Calculated properties

Within rSCAN, ZrPtNi4 in F-43m (remark: doubtful: it includes the strain energy of another functional's geometry) is found to have a formation energy of -0.51 eV per atom.
In₂GaBBi₂Sb₂ in Pmm2, No. 25 was studied in HSE06, where its volume equals 30.2 Å³ per atom.
Within r²SCAN, Ti2VRh in P4/mmm is found to have a density of states within about 0.2 eV of the Fermi level of 0.940 states/eV per atom and a mean Fermi velocity of 3.458 10⁵ m/s.
defect chalcopyrite ZnGa₂Se₄ in I4̄, No. 82 was studied in GGA-PBEsol, where its formation energy equals -0.62 eV per atom.
Within MS2, InAl2As2Sb in P3m1 is found to have a volume of 26.7 Å³ per atom.
Sc₂RuIn in P4/mmm, No. 123 was studied in SG4, where its volume equals 18.9 Å³ per atom. In experiments on it, the volume is 19.23 Å³/atom (293 K, diffraction).
Within MS2, Mg₂LaAg in F4̄3m, No. 216 is found to have a formation energy of -0.19 eV per atom.
BeCdSn2Sb3As in Cm was studied in MACE-MPA-0 (machine-learned potential), where its volume equals 30.1 Å³ per atom.
Within GLLB-SC, Mg₂CdO₃ in P3̄m1, No. 164 is found to have a calculated smallest direct gap of 4.231 eV.
SrSnO₃ in Imma, No. 74 ([010]–[100] shear strain: +2.25%) was studied in vdW-DF-cx, where its energy relative to the unstrained cell equals 0.800 meV/atom and its shear stress equals 0.872 GPa.
Within HSE06, ScTa₃Zr₂ in P6̄2m, No. 189 is found to have a lowest optical phonon at the zone centre (negative if imaginary) of 49.05 cm⁻¹.
Within GGA-PBEsol, PtSe in P4₂/mmc, No. 131 is found to have an elastic constant C13 of 114.8 GPa, an elastic constant C33 of 268.2 GPa, an elastic constant C44 of 17.83 GPa, a Poisson's ratio (Hill average) of 0.410, a longitudinal speed of sound in a polycrystal of 3.760 km/s and a transverse speed of sound in a polycrystal of 1.470 km/s.